Calculated properties

| formula | space group | system | experiment | method | remark | result |
|---|---|---|---|---|---|---|
| orthorhombic Ba₂LaCu₃O₇ | - | under biaxial strain of -2% in the (001) plane | Ba2LaCu3O7 (La-123 structure, Pmmm): a = 3.923, c = 11.782 Å (X-ray diffraction, on the paper's own axes) | r2SCAN meta-GGA | - | a 3.803 Å; b lattice parameter 3.847 Å; unit-cell parameter c 11.96 Å; ρ_calc 6.797 g/cm^3; average nearest-neighbor distance ⟨dNN⟩ 2.078 Å; d_min(La–first shell) 2.488 Å |
| Nb3AsP2 | Cm | +2.25% biaxial strain in the (001) plane, other dimensions held | - | DFT (PBE) | - | D(E) averaged from about 0.4 eV below to about 0.4 eV above EF 0.315 states/eV per atom; E_strained − E_unstrained 19.53 meV/atom; mean in-plane stress σ∥ (positive = tensile) 8.262 GPa |
| LaCrGe₃ | P6₃/mmc, no. 194 | - | ordered moment 1.22 μB (hexagonal BaNiO3-type, for Cr, neutron diffraction) | r2SCAN meta-GGA | - | D(E) averaged from about 0.2 eV below to about 0.2 eV above EF 0.397 states/eV per atom; spin polarization near the Fermi level 34.09 %; maximum local spin moment 2.377 Bohr magnetons |
| HgZn3S2Te2 | P3m1 | -3% biaxial strain in the (0001) plane | - | PBEsol+D3 | doubtful: the gap is so narrow that the bands may be crossed or inverted | theoretical minimum direct band gap 0.026 eV |
| Sn2SiGeTe8 | Pmmm | - | - | r2SCAN meta-GGA | - | formation energy from the elements 0.19 eV/atom |
| Li₄SrSe₂I₂ | P4/mmm, no. 123 | uniaxial [110] strain of +1% | - | HSEsol | - | theoretical bandgap energy 2.99 eV |
| CuZnSe₂ | R3m, no. 160 | - | - | DFT (PBEsol) | - | formation energy from the elements -0.36 eV/atom |
| GaVO₄ | Cmmm, no. 65 | - | - | PET-OMat-S (machine-learned potential) | - | lowest ω_opt(Γ) (< 0 if imaginary) -305.8 cm-1 |
| Pb₂TiNbO₆ | P4/mmm, no. 123 | - | - | r2SCAN meta-GGA | - | formation energy from the elements -2.37 eV/atom |
| ordered ZnS₀.₅Se₀.₅ | P4̄m2, no. 115 | - | - | r²SCAN+D3(BJ) | - | bulk elastic modulus 75 GPa |
| SiGe | P63/mmc | - | - | PBE+SOC | doubtful | D(E) averaged from about 0.2 eV below to about 0.2 eV above EF 0.344 states/eV per atom; average Fermi velocity 11.64 10⁵ m/s |
| W2NbCN2 | Pm | - | - | PET-MAD-S 1.6 (machine-learned potential) | - | Hill shear modulus 138.5 GPa; Young's modulus (Voigt–Reuss–Hill average) 358.3 GPa; νH 0.294; vL (polycrystal) 6.202 km s⁻¹; vt (polycrystal) 3.352 km s⁻¹; Debye temperature from elastic constants 497.2 K |